- magnesium germanium diphosphide (I-42d, no. 122), +2% biaxial strain parallel to (100): DFT (LDA) computed minimum vertical band gap 1.383 eV [measured: unstrained MgGeP2 (sphalerite, F-43m): band gap 2.0 eV]
- ordered AcLuTe2.5S0.5 (Cm, no. 8): hybrid DFT (HSE06) computed minimum vertical band gap 1.340 eV
- AgHg2BSe4 (I-4), -0.8% biaxial strain in the (001) plane: LC-ωPBE computed minimum vertical band gap 5.083 eV
- VBiO5 (C2/c): r²SCAN+D3(BJ) computed minimum vertical band gap 1.354 eV
- Ba2InO3F (P4/nmm): hybrid DFT (HSE06) computed minimum vertical band gap 4.464 eV
- ordered AlAs0.5Sb0.5 (P3m1, no. 156), +1% (0001) biaxial strain, out-of-plane dimension fixed: LDA+SOC (remark: doubtful: the gap is so narrow that the bands may be crossed or inverted) computed minimum vertical band gap 0.021 eV
- Ti2ZrGeO8 (Cmmm, no. 65): PBEsol0 computed minimum vertical band gap 4.269 eV
- ordered Mg0.5Zn0.5O (R-3m, no. 166): DFT-PBEsol computed minimum vertical band gap 2.930 eV [measured: Mg0.5Zn0.5O (alloy, P63mc): band gap 4.5 eV (film)]
- AlGaNP (Pmc21, no. 26): CAM-B3LYP computed minimum vertical band gap 3.954 eV
- MgCaSrSe3 (C2/c, no. 15): evGW@r²SCAN computed minimum vertical band gap 3.999 eV
- ordered Ga0.75Al0.25N (P-43m, no. 215), +1.6% strain applied along the [001] axis: hybrid DFT (HSE06) computed minimum vertical band gap 3.567 eV [measured: Ga0.75Al0.25N (alloy, P63mc): band gap 3.95 eV (film, 106 nm, 300 K, spectroscopic ellipsometry)]
- SiSSe (Cmmm, no. 65), 2 GPa: r²SCANh computed minimum vertical band gap 2.956 eV
- ordered Sn0.125Si0.875 (Cm, no. 8), +1.6% (001) biaxial strain, out-of-plane dimension fixed: GFN1-xTB (tight binding) computed minimum vertical band gap 0.544 eV
- ordered Hg0.25Zn0.75Se0.5Te0.5 (P3m1, no. 156): TPSSh computed minimum vertical band gap 0.435 eV
- hexagonal Sb2Te (P-3m1), +1.6% uniaxial strain along [1-100], other dimensions held: HISS (remark: doubtful) computed minimum vertical band gap 0.299 eV
- ZnTl2F4 (I4/mmm, no. 139), cell parameters taken from K2ZnF4: B3PW91 computed minimum vertical band gap 5.029 eV